Calculated properties

Co2InSb in C2/m, -4.5% (100) biaxial strain, out-of-plane dimension fixed / DFT (PBEsol) / mean distance to the nearest neighbour 2.453 Å / shortest distance from Sb to its first shell of neighbours 2.440 Å / longest distance from Sb to its first shell of neighbours 2.557 Å
NiAs-type CrTe, +1.8% shear deformation between [1-100] and [0001] / PET-OMat-S (machine-learned potential) / energy relative to the unstrained cell 0.597 meV/atom / shear stress 0.473 GPa
W2MoReS8 in P3m1, -2.4% biaxial strain in the (0001) plane / DFT-LDA / density of states within about 0.4 eV of the Fermi level 0.207 states/eV per atom
InGaN2 in P3m1, (11-20) plane strained biaxially by +3% / PET-OMAD-S (machine-learned potential) / volume 14.0 Å³ per atom
Fe3TlTe3 in P63/m, uniaxial strain ∥ [0001]: +0.8% / DFT-LDA / net magnetic moment 0.87 μB per atom
BaAgAs in P63/mmc, uniaxial strain ∥ [0001]: +0.75% / SevenNet-l3i5+D3(BJ) (machine-learned potential) / energy relative to the unstrained cell 0.234 meV/atom / uniaxial stress, positive in tension 0.367 GPa
CoAlO3 in R-3, 6 GPa / DFT (PBEsol) / lattice constant a 4.753 Å / lattice constant c 12.74 Å / density 5.351 g/cm³ / mean distance to the nearest neighbour 1.850 Å / shortest distance from Co to its first shell of neighbours 1.890 Å / longest distance from Co to its first shell of neighbours 1.893 Å
TiCo2Al in P4/mmm, (110) plane strained biaxially by +1% / DFT (PBE) / volume 12.5 Å³ per atom
SnHfS4 in P-3m1 / HSEsol / calculated smallest direct gap 2.372 eV
Ce2Pt2CdPb in Cm, (001) plane strained biaxially by +1.5% / DFT (PBE) / calculated band gap 0.00 eV
anatase-type SnO2 / WC / volume 13.7 Å³ per atom [experiment: SnO2 (P42/mnm): volume 11.97 Å³/atom (diffraction)]
Mg3ZnO4 in C2/m, (001) plane strained biaxially by -2.4% / DFT (PBEsol) / volume 9.1 Å³ per atom
PbSi5N8 in R-3m, (0001) plane strained biaxially by +1.5% / r2SCAN meta-GGA / static dielectric constant 16.3
Mg5Au in R32 / MS2 / density of states within about 0.2 eV of the Fermi level 0.300 states/eV per atom
CoPt2NiSi4 in Pm / r2SCAN meta-GGA / volume 13.4 Å³ per atom
Ca5ZnO6 in P-6m2, (0001) plane strained biaxially by +1.5% / HSE06@PBE / calculated smallest direct gap 3.950 eV
YI3, nanosheet, in the SbI3 lattice / HSE06 hybrid DFT / calculated band gap 4.12 eV
orthorhombic InS, 3 GPa / PBE0@PBE / calculated band gap 1.56 eV [experiment: InS (β, orthorhombic, Pnnm) at ambient pressure: band gap 2.07 eV (indirect)]
vacancy-ordered double perovskite Cs2PtCl6 / HSE06@PBE / calculated smallest direct gap 3.411 eV [experiment: optical gap 2.16 eV (powder)]
SnS2 in I-42d / r2SCAN+D3(BJ) / energy relative to the Fd-3m structure 97.70 meV/atom
Li2AuP in P63/mmc / r2SCAN meta-GGA / calculated band gap 0.00 eV
CuNi3O4 in Fmmm / rev-vdW-DF2 / formation energy -0.68 eV per atom
Al2PAs in P3m1, +2.4% shear deformation between [0001] and [1-100] / HSE06 hybrid DFT / calculated band gap 2.32 eV
ScTiCo4 in F-43m / DFT (PBEsol) / density of states within about 0.2 eV of the Fermi level 1.076 states/eV per atom